Calculated properties

HSE06 run on Ga5AlP2As4 (R3), +1.2% uniaxial strain along [1-100] finished: volume = 22.2 Å³/atom
HSE12s run on monoclinic Ag2ZnGeS3Se (Cm) finished: calculated band gap = 1.57 eV
SevenNet-0 (machine-learned potential) run on rhombohedral EuNi3 (R-3m) finished: shear modulus (Hill average) = 36.58 GPa, Young's modulus (Hill average) = 97.01 GPa, elastic constant C11 = 193.0 GPa, elastic constant C12 = 71.92 GPa, elastic constant C13 = 44.18 GPa, elastic constant C33 = 144.6 GPa
PBEsol run on tetragonal Sc6InAgZn4 (I4/mmm) finished: volume = 18.8 Å³/atom
PET-OMat-S (machine-learned potential) run on rhombohedral LiMgBi (R-3m) finished: shear modulus (Hill average) = 17.73 GPa, Young's modulus (Hill average) = 43.86 GPa, Poisson's ratio (Hill average) = 0.237, longitudinal speed of sound in a polycrystal = 3.209 km/s, transverse speed of sound in a polycrystal = 1.884 km/s, elastic Debye temperature = 208.2 K
r2SCAN run on rhombohedral In3C2 (R-3m) finished: density = 7.592 g/cm³, mean distance to the nearest neighbour = 2.349 Å, lattice constant a = 3.469 Å, lattice constant c = 23.20 Å, mean distance from the C site to its 6 nearest neighbours = 2.389 Å
r2SCAN run on trigonal ordered MgS0.5Te0.5 (P3m1), biaxially strained by +2.25% in the (0001) plane finished: strain normal to the (0001) plane = -1.938 %
PBEsol run on cubic Mn2OsSn (F-43m) (remark: doubtful) finished: lowest optical phonon at the zone centre (negative if imaginary) = 187.2 cm⁻¹
PBEsol run on α-cristobalite germanium dioxide (P41212), +0.75% [100] uniaxial strain finished: lowest optical phonon at the zone centre (negative if imaginary) = 68.56 cm⁻¹, mean electronic relative permittivity = 2.974, long-wavelength refractive index (mean over directions) = 1.725 [measured: unstrained GeO2 (P42/mnm): electronic permittivity 4.1 (in the basal plane); unstrained GeO2 (quartz, P3121): refractive index 1.735]
PET-MAD-S 1.6 (machine-learned potential) run on MgVGe (P4/nmm), at 6 GPa finished: volume = 15.9 Å³/atom
SG4 run on tetragonal CsIn4I5 (I4/m) finished: mean electronic relative permittivity = 5.724, long-wavelength refractive index (mean over directions) = 2.393
PBEsol run on monoclinic La4S2TeSeH4 (C2/m), +2.4% biaxial strain parallel to (001), zero out-of-plane strain (remark: without LO-TO splitting) finished: highest zone-center phonon = 1045 cm-1
r²SCAN+SOC run on tetragonal ScZr3 (P4/mmm), at the lattice parameters of YZr3 finished: calculated band gap = 0.00 eV
MACE-MPA-0 (machine-learned potential) run on trigonal SbGaSO6 (P312) finished: lowest optical phonon at the zone centre (negative if imaginary) = -124.9 cm⁻¹
HSE12s run on tetragonal Sr3In2O5Se (P4/mmm) finished: volume = 17.2 Å³/atom
MS-PBEl run on tetragonal TiIrRuAl6 (P4mm) finished: formation energy = -0.41 eV/atom
PBEsol run on CdSbP (C2) finished: formation energy = 0.00 eV/atom
vdW-DF run on VBiO5 (C2/c) finished: formation energy = -1.60 eV/atom
rev-vdW-DF2 run on 2H-tantalum disulfide, +1.5% [1-100] uniaxial strain finished: lowest optical phonon at the zone centre (negative if imaginary) = 25.74 cm⁻¹
GFN1-xTB (tight binding) run on orthorhombic Ga5NP4 (Imm2) finished: lowest optical phonon at the zone centre (negative if imaginary) = 72.65 cm⁻¹
AM05 run on orthorhombic Mo2MnVPt4 (Cmmm) (remark: doubtful: it includes the strain energy of another functional's geometry) finished: formation energy = -0.33 eV/atom
MS0 run on monoclinic BaAuSi2P3 (P21/m) finished: formation energy = -0.52 eV/atom
DD-RSH-CAM run on orthorhombic Ga2AlP2Sb (Imm2) finished: calculated smallest direct gap = 1.382 eV
rev-vdW-DF2 run on orthorhombic TiVMoCo (Imm2) finished: calculated band gap = 0.00 eV
r2SCAN run on MoTiSiGe3 (C2) finished: density of states within about 0.2 eV of the Fermi level = 0.401 states/eV per atom
HSE06 run on BaSr2CaTe4 (P2/m) finished: calculated smallest direct gap = 2.377 eV
PBEsol run on tetragonal LaCu2Ge2 (I4/mmm) (remark: without LO-TO splitting) finished: highest zone-center phonon = 231 cm-1
PBEsol run on tetragonal TaRhNi2 (I-4m2) (remark: doubtful) finished: electron-phonon coupling constant λ = 0.253
MACE-MPA-0 (machine-learned potential) run on monoclinic RbO2Cl (C2/c) (remark: doubtful: it relaxed to a cell whose proportions differ from the given one's by over 8%) finished: volume = 26.5 Å³/atom
LDA run on monoclinic ordered GeS0.4Te0.6 (Cm) finished: volume = 23.2 Å³/atom
PBEsol run on hexagonal LaIr3Zn2 (P6/mmm) finished: resistivity times mean free path, ρλ (in the basal plane) = 15.84 10⁻¹⁶ Ω m², resistivity times mean free path, ρλ (along c) = 7.344 10⁻¹⁶ Ω m², Poisson's ratio (Hill average) = 0.318, longitudinal speed of sound in a polycrystal = 4.561 km/s, transverse speed of sound in a polycrystal = 2.358 km/s, elastic Debye temperature = 305.1 K
PET-OMat-S (machine-learned potential) run on tetragonal CrFe2Pd2 (I4/mmm) finished: elastic constant C44 = 86.43 GPa, Poisson's ratio (Hill average) = 0.335, longitudinal speed of sound in a polycrystal = 5.248 km/s, transverse speed of sound in a polycrystal = 2.613 km/s, elastic Debye temperature = 371.0 K